crystal & space group & case & theory & result & expt. \\
\hline
HfTa$_{2}$C & Cmmm & +2% [100] uniaxial strain & r2SCAN & volume 16.2 Å³/atom & - \\
MoW$_{2}$Al$_{6}$ & C222 & - & PET-MAD-S 1.6 (machine-learned potential) & formation energy -0.11 eV/atom & - \\
Zn3SSeTe & Imm2, #44 & - & Stillinger-Weber (force field) & bulk modulus 86 GPa & - \\
PbMnZnF$_{6}$ & P312 & - & TPSSh & largest spin moment on one atom 4.626 μB & - \\
TaSn$_{2}$S$_{4}$Se$_{2}$ & P3m1 & - & rev-vdW-DF2 & formation energy -0.41 eV/atom & - \\
NaScSe$_{2}$ & P6$_{3}$/mmc & - & PBEsol & shear modulus (Hill average) 24.96 GPa; Young's modulus (Hill average) 63.52 GPa; elastic constant C11 95.08 GPa; elastic constant C12 28.18 GPa; elastic constant C13 23.94 GPa & - \\
Ca$_{2}$RuZnO$_{6}$ & I4/m & - & HSE06 & largest spin moment on one atom 1.201 μB & - \\
wurtz-kesterite Cu$_{2}$ZnSiS$_{4}$ & - & -1.5% [100] uniaxial strain & PET-OMat-S (machine-learned potential) & volume 18.2 Å³/atom & unstrained Cu2ZnSiS4 (Pmn21): volume 18.26 Å³/atom (296 K, diffraction) \\
Al3B3Sb4As2 & P3m1 & -2.4% biaxial strain in the (0001) plane & HSE06 & volume 20.8 Å³/atom & - \\
USbBi & P4/nmm & - & PBEsol & volume 27.3 Å³/atom & - \\
GdPd$_{2}$Ga$_{3}$ & P6/mmm & - & HSE06 & density of states within about 0.2 eV of the Fermi level 0.322 states/eV per atom; spin polarisation near the Fermi level -1.64 %; largest spin moment on one atom 7.123 μB & - \\
rock-salt SnTe & Fm-3m & - & TM & reflectance at 589 nm 70.92 %; refractive index at 589 nm 3.044; extinction coefficient at 589 nm 5.050; refractive index at 193 nm 1.302; extinction coefficient at 193 nm 2.256 & refractive index 6.5 \\
Cs$_{2}$CrClBr$_{5}$ & I4mm & treated as non-magnetic & AM05 & density of states within about 0.4 eV of the Fermi level 0.905 states/eV per atom & - \\
BaMoPO6 & P312, #149 & - & PBEsol & formation energy -2.32 eV/atom & - \\
Cd5Zn2Se7 & R3m & +1% biaxial strain in the (0001) plane & PBEsol & volume 26.8 Å³/atom & - \\
TaIrGe & P4/nmm & - & HISS & calculated band gap 0.00 eV & TaIrGe (cubic half-Heusler (LiAlSi-type), F-43m): band gap 1.64 eV (ceramic, 300 K, UV-vis diffuse reflectance) \\